DFT results

YInAl$_{2}$N$_{4}$ (#47) (P = 2.5 GPa) was studied in PET-OMat-S (machine-learned potential), where its volume equals 11 Å³ per atom.
VSi$_{4}$C$_{5}$ (#160) was studied in PET-OMat-S (machine-learned potential), where its volume equals 11 Å³ per atom.
When Ag2S (P21/c) is measured, the volume is 18.93 Å³/atom (diffraction). Ag2S (P21/m) was studied in PBE+D3 (remark: doubtful: it relaxed to a cell whose proportions differ from the given one's by over 8%), where its volume equals 19 Å³ per atom.
YSc$_{2}$InN$_{4}$ (#160) ((0001) plane strained biaxially by -2.4%) was studied in PBEsol, where its volume equals 12 Å³ per atom.
VPt$_{2}$Pd (#11) was studied in PBE, where its volume equals 15 Å³ per atom.
Mn6PbO8 (Fm-3m) was studied in PBE+U, where its volume equals 16 Å³ per atom.
As measured, InBO3 (R-3c) has a volume of 10.36 Å³/atom (296 K, diffraction). Within PBEsol, calcite-type InBO3 (R-3c) is found to have a volume of 11 Å³ per atom.
Within rVV10, NbMoTe$_{4}$ (#8) is found to have a volume of 27 Å³ per atom.